Calculated properties

MgMnSe₂ (space group P4̄m2), 0.5 GPa by GGA-PBE => lattice parameter along the a axis 4.162 angstrom, unit-cell edge length c 5.889 angstrom, density 3.861 g/cm^3, average nearest-neighbor distance ⟨dNN⟩ 2.534 angstrom, shortest Se–X distance (X in the first shell) 2.518 angstrom, distance from Se to its farthest first-shell neighbor 2.581 angstrom
rock-salt cesium bromide, 3 GPa by GW (G0W0 from PBE) => calculated Eg (direct) 7.098 eV [measured: CsBr (Pm-3m) at ambient pressure: band gap 7.3 eV]
ordered Ge₀.₅Si₀.₅O₂ (space group P2₁), +3% axial strain in the [100] direction by HSE06@PBE => calculated Eg (direct) 5.878 eV
HgZnSiSe₂S₂ (space group P4̄), +1.5% (110) biaxial strain by optB86b-vdW => average electron effective mass 0.18 m₀
NaTl-type LiCd by PET-OMAD-S (machine-learned potential) => incompressibility 42 GPa
In₂AlP₃ (space group P3m1), +2% biaxial strain in (112̄0), no Poisson relaxation by GGA-PBE (remark: doubtful) => low-frequency dielectric constant 13.9
ferberite (iron tungstate), -2% axial strain in the [001] direction by GGA-PBEsol => volume 10.7 Å3/atom [measured: unstrained FeWO4 (P2/c): volume 11.66 Å³/atom (diffraction)]
ordered MoSe₁.₅Te₀.₅ (space group Imm2), -3% (010) biaxial strain by r²SCAN+D3(BJ) => hole effective mass mh* harmonically averaged over directions 0.719 m₀, E_strained − E_unstrained 26.88 meV atom⁻¹, average of the two in-plane principal stresses (tension taken as positive) -6.768 GPa
In₆Se₇ (space group P2₁/m), [100] axis strained by +2%, remaining dimensions unchanged by SevenNet-0 (machine-learned potential) => E_strained − E_unstrained 1.716 meV atom⁻¹, stress along the uniaxial loading direction (positive for tension) 1.000 GPa
rock-salt chromium nitride (space group Fm3̄m) by MACE-MPA-0 (machine-learned potential) (remark: not the ground state) => volume 8.7 Å3/atom [measured: volume 8.92 Å³/atom (diffraction)]
tetragonal PbTiO3 (space group P4mm) by GW (G0W0 from LDA) => calculated Eg (direct) 4.371 eV
zinc-blende AlP (space group F-43m), at 1.5 GPa by GGA-PBEsol => orientationally averaged electronic relative permittivity εr,∞ 8.312, long-wavelength index of refraction (isotropic average) 2.883, ne − no 0.000 [measured: AlP (F-43m) at ambient pressure: electronic permittivity 7.5 (300 K); AlP (zinc-blende, F-43m) at ambient pressure: refractive index 2.99 (at 500 nm)]
CdMnTe₂ (space group Cm), [100]–[010] shear strain: +0.75% by rSCAN => net magnetic moment μ 0.00 μB per atom
ordered La₂S₁.₅Te₁.₅ (space group R3m) by PBE+D3(BJ) => hole effective mass mh* harmonically averaged over directions 1.823 m₀, Voigt–Reuss–Hill shear modulus 12.85 GPa, E_VRH 33.86 GPa, second-order elastic constant C11 65.02 GPa, second-order elastic constant C12 22.54 GPa
ordered Ga₀.₂₅Al₀.₇₅Sb (space group Cm) by GGA-PBEsol => lowest Γ-point phonon frequency excluding acoustic modes (imaginary reported as negative) 44.88 1/cm
hafnia (space group P4₂/nmc) by DFT-LDA => calculated Eg (direct) 4.633 eV [measured: HfO2 (phase not stated): smallest direct gap 5.9 eV]
TaVO₅ (space group Pmn2₁) by GGA-PBE => lattice parameter along the a axis 3.764 angstrom, cell parameter along the b axis 3.965 angstrom, unit-cell edge length c 12.51 angstrom, density 5.548 g/cm^3, average nearest-neighbor distance ⟨dNN⟩ 1.796 angstrom
Mg₄AlSb (space group R3̄m) by PET-OMAD-S (machine-learned potential) => incompressibility 41 GPa
copper tungsten sulfide, 2D form, under an in-plane biaxial strain of +4% by GGA-PBEsol => calculated Eg (direct) 1.871 eV
AlB₂P₃ (space group Cmcm), 2 GPa by rev-vdW-DF2 => volume 16.3 Å3/atom
ordered Ge₀.₂₅Si₀.₇₅ (space group R3m) by SCAN => lowest Γ-point phonon frequency excluding acoustic modes (imaginary reported as negative) 89.30 1/cm
Mg₅S₃SeTe (space group Imm2) by r²SCAN => calculated Eg (direct) 2.627 eV
HfZr3S8 (space group P-4m2) by vdW-DF => formation energy from the elements -1.59 eV atom⁻¹
TiAg₃Al₈ (space group C222) by GGA-PBEsol => electronic DOS in a window of about ±0.4 eV centered on the Fermi energy 0.434 states/eV per atom